First-principles data

formula & space group & theory & remark & result & observed \\
\hline
trigonal Y$_3$As$_2$Te & #164 & r2SCAN+rVV10 & metallic, and in good metals electrons carry most of the heat & Wiedemann–Franz estimate of the electron thermal conductivity in r2SCAN at 300 K 37 W m⁻¹ K⁻¹; Pugh's ratio B/G 1.50; longitudinal sound velocity 5.02 km s⁻¹; transverse elastic wave velocity v$_t$ 2.98 km s⁻¹; Debye velocity 3.30 km s⁻¹; Debye temperature T$_D$ 332 K; κ$_{ph}$,min 0.70 W m⁻¹ K⁻¹ & - \\
TaCrP & Pnma & r²SCAN & metallic, and in good metals electrons carry most of the heat & electronic thermal conductivity at 300 K from the Wiedemann–Franz law (PBEsol) 12 W m⁻¹ K⁻¹; Pugh's ratio B/G 1.67; longitudinal sound velocity 6.22 km s⁻¹; transverse elastic wave velocity v$_t$ 3.59 km s⁻¹; Debye velocity 3.98 km s⁻¹; Debye temperature T$_D$ 498 K; κ$_{ph}$,min 1.3 W m⁻¹ K⁻¹ & - \\
Y2ScGaN & P4/mmm & r²SCAN & metallic, and in good metals electrons carry most of the heat & electronic thermal conductivity at 300 K from the Wiedemann–Franz law (PBEsol) 24 W m⁻¹ K⁻¹; Pugh's ratio B/G 1.34; longitudinal sound velocity 6.25 km s⁻¹; transverse elastic wave velocity v$_t$ 3.82 km s⁻¹; Debye velocity 4.22 km s⁻¹; Debye temperature T$_D$ 465 K; κ$_{ph}$,min 1.1 W m⁻¹ K⁻¹ & - \\
FeB-type manganese monoboride & - & r²SCAN & metallic, and in good metals electrons carry most of the heat & electronic thermal conductivity at 300 K from the Wiedemann–Franz law (PBEsol) 29 W m⁻¹ K⁻¹; Pugh's ratio B/G 1.40; longitudinal sound velocity 9.00 km s⁻¹; transverse elastic wave velocity v$_t$ 5.44 km s⁻¹; Debye velocity 6.02 km s⁻¹; Debye temperature T$_D$ 884 K; κ$_{ph}$,min 2.7 W m⁻¹ K⁻¹ & Debye temperature = 356 K (calorimetric, low-temperature specific heat) \\
TaAgAu & P4/nmm & r²SCAN & metallic, and in good metals electrons carry most of the heat & electronic thermal conductivity from the Wiedemann–Franz law at 300 K 69 W m⁻¹ K⁻¹; Pugh's ratio B/G 5.19; longitudinal sound velocity 3.54 km s⁻¹; transverse elastic wave velocity v$_t$ 1.39 km s⁻¹; Debye velocity 1.57 km s⁻¹; Debye temperature T$_D$ 180 K; κ$_{ph}$,min 0.52 W m⁻¹ K⁻¹ & - \\
cubic AgCu$_4$Zr & #216 & r²SCAN & metallic, and in good metals electrons carry most of the heat & electronic thermal conductivity from the Wiedemann–Franz law at 300 K 24 W m⁻¹ K⁻¹; Pugh's ratio B/G 2.19; longitudinal sound velocity 5.20 km s⁻¹; transverse elastic wave velocity v$_t$ 2.77 km s⁻¹; Debye velocity 3.09 km s⁻¹; Debye temperature T$_D$ 383 K; κ$_{ph}$,min 1.0 W m⁻¹ K⁻¹ & - \\
cubic GaPtMo$_6$ & #200 & r²SCAN & metallic, and in good metals electrons carry most of the heat & electronic thermal conductivity from the Wiedemann–Franz law at 300 K 14 W m⁻¹ K⁻¹; Pugh's ratio B/G 2.14; longitudinal sound velocity 6.13 km s⁻¹; transverse elastic wave velocity v$_t$ 3.29 km s⁻¹; Debye velocity 3.68 km s⁻¹; Debye temperature T$_D$ 441 K; κ$_{ph}$,min 1.1 W m⁻¹ K⁻¹ & - \\
trigonal GaTiHfC & #164 & r²SCAN & metallic, and in good metals electrons carry most of the heat & electronic thermal conductivity from the Wiedemann–Franz law at 300 K 40 W m⁻¹ K⁻¹; Pugh's ratio B/G 1.32; longitudinal sound velocity 5.90 km s⁻¹; transverse elastic wave velocity v$_t$ 3.62 km s⁻¹; Debye velocity 4.00 km s⁻¹; Debye temperature T$_D$ 483 K; κ$_{ph}$,min 1.2 W m⁻¹ K⁻¹ & - \\
hexagonal Ti$_4$SbAsN$_2$ & #187 & r²SCAN & metallic, and in good metals electrons carry most of the heat & electronic thermal conductivity from the Wiedemann–Franz law at 300 K 21 W m⁻¹ K⁻¹; Pugh's ratio B/G 2.26; longitudinal sound velocity 6.57 km s⁻¹; transverse elastic wave velocity v$_t$ 3.46 km s⁻¹; Debye velocity 3.87 km s⁻¹; Debye temperature T$_D$ 482 K; κ$_{ph}$,min 1.3 W m⁻¹ K⁻¹ & - \\
hexagonal Ga$_2$Mo$_2$C & #194 & r²SCAN & metallic, and in good metals electrons carry most of the heat & electronic thermal conductivity from the Wiedemann–Franz law at 300 K 27 W m⁻¹ K⁻¹; Pugh's ratio B/G 1.77; longitudinal sound velocity 6.08 km s⁻¹; transverse elastic wave velocity v$_t$ 3.45 km s⁻¹; Debye velocity 3.84 km s⁻¹; Debye temperature T$_D$ 469 K; κ$_{ph}$,min 1.2 W m⁻¹ K⁻¹ & - \\
Nb2W3Mo2 & R-3m & r²SCAN & metallic, and in good metals electrons carry most of the heat & electronic thermal conductivity from the Wiedemann–Franz law at 300 K 130 W m⁻¹ K⁻¹; Pugh's ratio B/G 2.29; longitudinal sound velocity 5.57 km s⁻¹; transverse elastic wave velocity v$_t$ 2.93 km s⁻¹; Debye velocity 3.27 km s⁻¹; Debye temperature T$_D$ 384 K; κ$_{ph}$,min 0.99 W m⁻¹ K⁻¹ & - \\
monoclinic AlAuCu$_4$ & #12 & r²SCAN & metallic, and in good metals electrons carry most of the heat & electronic thermal conductivity from the Wiedemann–Franz law at 300 K 150 W m⁻¹ K⁻¹; Pugh's ratio B/G 3.72; longitudinal sound velocity 4.53 km s⁻¹; transverse elastic wave velocity v$_t$ 2.02 km s⁻¹; Debye velocity 2.27 km s⁻¹; Debye temperature T$_D$ 288 K; κ$_{ph}$,min 0.86 W m⁻¹ K⁻¹ & - \\
Ti4AuInC2 & P-6m2 & r²SCAN & metallic, and in good metals electrons carry most of the heat & electronic thermal conductivity at 300 K from the Wiedemann–Franz law (PBEsol) 14 W m⁻¹ K⁻¹; Pugh's ratio B/G 1.85; longitudinal sound velocity 5.86 km s⁻¹; transverse elastic wave velocity v$_t$ 3.28 km s⁻¹; Debye velocity 3.65 km s⁻¹; Debye temperature T$_D$ 447 K; κ$_{ph}$,min 1.2 W m⁻¹ K⁻¹ & - \\
LaNiAg & Cmcm & r²SCAN & metallic, and in good metals electrons carry most of the heat & electronic thermal conductivity from the Wiedemann–Franz law at 300 K 19 W m⁻¹ K⁻¹; Pugh's ratio B/G 3.00; longitudinal sound velocity 3.52 km s⁻¹; transverse elastic wave velocity v$_t$ 1.69 km s⁻¹; Debye velocity 1.90 km s⁻¹; Debye temperature T$_D$ 204 K; κ$_{ph}$,min 0.50 W m⁻¹ K⁻¹ & - \\
rhombohedral Ag$_2$MgBa & #166 & r²SCAN & metallic, and in good metals electrons carry most of the heat & electronic thermal conductivity from the Wiedemann–Franz law at 300 K 46 W m⁻¹ K⁻¹; Pugh's ratio B/G 2.20; longitudinal sound velocity 3.20 km s⁻¹; transverse elastic wave velocity v$_t$ 1.70 km s⁻¹; Debye velocity 1.90 km s⁻¹; Debye temperature T$_D$ 185 K; κ$_{ph}$,min 0.39 W m⁻¹ K⁻¹ & - \\
CoNiSi4 & P4/mmm & r²SCAN & metallic, and in good metals electrons carry most of the heat & electronic thermal conductivity from the Wiedemann–Franz law at 300 K 120 W m⁻¹ K⁻¹; Pugh's ratio B/G 2.15; longitudinal sound velocity 7.79 km s⁻¹; transverse elastic wave velocity v$_t$ 4.17 km s⁻¹; Debye velocity 4.66 km s⁻¹; Debye temperature T$_D$ 596 K; κ$_{ph}$,min 1.7 W m⁻¹ K⁻¹ & - \\
tetragonal Al$_6$CuBa & #123 & r²SCAN & metallic, and in good metals electrons carry most of the heat & electronic thermal conductivity from the Wiedemann–Franz law at 300 K 42 W m⁻¹ K⁻¹; Pugh's ratio B/G 1.45; longitudinal sound velocity 5.88 km s⁻¹; transverse elastic wave velocity v$_t$ 3.53 km s⁻¹; Debye velocity 3.90 km s⁻¹; Debye temperature T$_D$ 426 K; κ$_{ph}$,min 0.97 W m⁻¹ K⁻¹ & - \\
tetragonal RhPrGe$_3$ & #107 & r²SCAN & metallic, and in good metals electrons carry most of the heat & electronic thermal conductivity from the Wiedemann–Franz law at 300 K 27 W m⁻¹ K⁻¹; Pugh's ratio B/G 2.21; longitudinal sound velocity 4.69 km s⁻¹; transverse elastic wave velocity v$_t$ 2.49 km s⁻¹; Debye velocity 2.78 km s⁻¹; Debye temperature T$_D$ 307 K; κ$_{ph}$,min 0.74 W m⁻¹ K⁻¹ & - \\
hexagonal Al$_5$Mo & #182 & r²SCAN & metallic, and in good metals electrons carry most of the heat & electronic thermal conductivity from the Wiedemann–Franz law at 300 K 62 W m⁻¹ K⁻¹; Pugh's ratio B/G 1.26; longitudinal sound velocity 8.07 km s⁻¹; transverse elastic wave velocity v$_t$ 5.02 km s⁻¹; Debye velocity 5.53 km s⁻¹; Debye temperature T$_D$ 665 K; κ$_{ph}$,min 1.6 W m⁻¹ K⁻¹ & - \\
tetragonal Al$_5$IrLa & #123 & r²SCAN & metallic, and in good metals electrons carry most of the heat & electronic thermal conductivity from the Wiedemann–Franz law at 300 K 53 W m⁻¹ K⁻¹; Pugh's ratio B/G 1.36; longitudinal sound velocity 5.78 km s⁻¹; transverse elastic wave velocity v$_t$ 3.52 km s⁻¹; Debye velocity 3.89 km s⁻¹; Debye temperature T$_D$ 431 K; κ$_{ph}$,min 0.99 W m⁻¹ K⁻¹ & - \\
tetragonal Zr$_2$YN$_3$ & #139 & r²SCAN & metallic, and in good metals electrons carry most of the heat & electronic thermal conductivity from the Wiedemann–Franz law at 300 K 32 W m⁻¹ K⁻¹; Pugh's ratio B/G 1.42; longitudinal sound velocity 8.04 km s⁻¹; transverse elastic wave velocity v$_t$ 4.84 km s⁻¹; Debye velocity 5.36 km s⁻¹; Debye temperature T$_D$ 682 K; κ$_{ph}$,min 1.8 W m⁻¹ K⁻¹ & - \\
orthorhombic PtIrRuTi & #47 & r²SCAN & metallic, and in good metals electrons carry most of the heat & electronic thermal conductivity from the Wiedemann–Franz law at 300 K 45 W m⁻¹ K⁻¹; Pugh's ratio B/G 1.72; longitudinal sound velocity 5.73 km s⁻¹; transverse elastic wave velocity v$_t$ 3.28 km s⁻¹; Debye velocity 3.64 km s⁻¹; Debye temperature T$_D$ 446 K; κ$_{ph}$,min 1.2 W m⁻¹ K⁻¹ & - \\
orthorhombic Ga$_2$Ta$_3$Zr & #42 & r²SCAN & metallic, and in good metals electrons carry most of the heat & electronic thermal conductivity from the Wiedemann–Franz law at 300 K 17 W m⁻¹ K⁻¹; Pugh's ratio B/G 1.52; longitudinal sound velocity 5.21 km s⁻¹; transverse elastic wave velocity v$_t$ 3.08 km s⁻¹; Debye velocity 3.42 km s⁻¹; Debye temperature T$_D$ 392 K; κ$_{ph}$,min 0.94 W m⁻¹ K⁻¹ & - \\
tetragonal RhCaGeSi$_2$ & #107 & r²SCAN & metallic, and in good metals electrons carry most of the heat & electronic thermal conductivity from the Wiedemann–Franz law at 300 K 17 W m⁻¹ K⁻¹; Pugh's ratio B/G 3.42; longitudinal sound velocity 5.34 km s⁻¹; transverse elastic wave velocity v$_t$ 2.45 km s⁻¹; Debye velocity 2.76 km s⁻¹; Debye temperature T$_D$ 314 K; κ$_{ph}$,min 0.84 W m⁻¹ K⁻¹ & - \\
TiNbMo6 & Amm2 & r²SCAN & metallic, and in good metals electrons carry most of the heat & electronic thermal conductivity from the Wiedemann–Franz law at 300 K 110 W m⁻¹ K⁻¹; Pugh's ratio B/G 2.54; longitudinal sound velocity 6.24 km s⁻¹; transverse elastic wave velocity v$_t$ 3.17 km s⁻¹; Debye velocity 3.55 km s⁻¹; Debye temperature T$_D$ 421 K; κ$_{ph}$,min 1.1 W m⁻¹ K⁻¹ & - \\
Zr2Pd3Ag & P4mm & r²SCAN & metallic, and in good metals electrons carry most of the heat & electronic thermal conductivity from the Wiedemann–Franz law at 300 K 78 W m⁻¹ K⁻¹; Pugh's ratio B/G 2.65; longitudinal sound velocity 4.88 km s⁻¹; transverse elastic wave velocity v$_t$ 2.45 km s⁻¹; Debye velocity 2.75 km s⁻¹; Debye temperature T$_D$ 314 K; κ$_{ph}$,min 0.81 W m⁻¹ K⁻¹ & - \\
Sc2InC & R-3m & r²SCAN & metallic, and in good metals electrons carry most of the heat & electronic thermal conductivity from the Wiedemann–Franz law at 300 K 36 W m⁻¹ K⁻¹; Pugh's ratio B/G 1.68; longitudinal sound velocity 5.74 km s⁻¹; transverse elastic wave velocity v$_t$ 3.31 km s⁻¹; Debye velocity 3.68 km s⁻¹; Debye temperature T$_D$ 414 K; κ$_{ph}$,min 0.98 W m⁻¹ K⁻¹ & - \\
La2Y2Rh3 & I213 & r²SCAN & metallic, and in good metals electrons carry most of the heat & electronic thermal conductivity from the Wiedemann–Franz law at 300 K 5.6 W m⁻¹ K⁻¹; Pugh's ratio B/G 2.70; longitudinal sound velocity 3.65 km s⁻¹; transverse elastic wave velocity v$_t$ 1.82 km s⁻¹; Debye velocity 2.04 km s⁻¹; Debye temperature T$_D$ 210 K; κ$_{ph}$,min 0.48 W m⁻¹ K⁻¹ & - \\
RuPtP & F-43m & r²SCAN & metallic, and in good metals electrons carry most of the heat & electronic thermal conductivity from the Wiedemann–Franz law at 300 K 150 W m⁻¹ K⁻¹; Pugh's ratio B/G 2.62; longitudinal sound velocity 5.54 km s⁻¹; transverse elastic wave velocity v$_t$ 2.78 km s⁻¹; Debye velocity 3.12 km s⁻¹; Debye temperature T$_D$ 382 K; κ$_{ph}$,min 1.0 W m⁻¹ K⁻¹ & - \\
tetragonal Pd$_4$WV & #123 & r²SCAN & metallic, and in good metals electrons carry most of the heat & electronic thermal conductivity at 300 K from the Wiedemann–Franz law (PBEsol) 58 W m⁻¹ K⁻¹; Pugh's ratio B/G 2.35; longitudinal sound velocity 5.01 km s⁻¹; transverse elastic wave velocity v$_t$ 2.61 km s⁻¹; Debye velocity 2.92 km s⁻¹; Debye temperature T$_D$ 354 K; κ$_{ph}$,min 0.94 W m⁻¹ K⁻¹ & - \\
L12 Rh$_3$Ta & - & r²SCAN & metallic, and in good metals electrons carry most of the heat & electronic thermal conductivity from the Wiedemann–Franz law at 300 K 87 W m⁻¹ K⁻¹; Pugh's ratio B/G 1.74; longitudinal sound velocity 6.00 km s⁻¹; transverse elastic wave velocity v$_t$ 3.43 km s⁻¹; Debye velocity 3.81 km s⁻¹; Debye temperature T$_D$ 466 K; κ$_{ph}$,min 1.2 W m⁻¹ K⁻¹ & - \\
orthorhombic Sn$_4$Pd & #68 & r²SCAN & metallic, and in good metals electrons carry most of the heat & electronic thermal conductivity at 300 K from the Wiedemann–Franz law (PBEsol) 32 W m⁻¹ K⁻¹; Pugh's ratio B/G 2.46; longitudinal sound velocity 3.52 km s⁻¹; transverse elastic wave velocity v$_t$ 1.81 km s⁻¹; Debye velocity 2.03 km s⁻¹; Debye temperature T$_D$ 209 K; κ$_{ph}$,min 0.48 W m⁻¹ K⁻¹ & Debye temperature = 230 K (orthorhombic PtSn4-type, single crystal, calorimetric, relaxation calorimetry) \\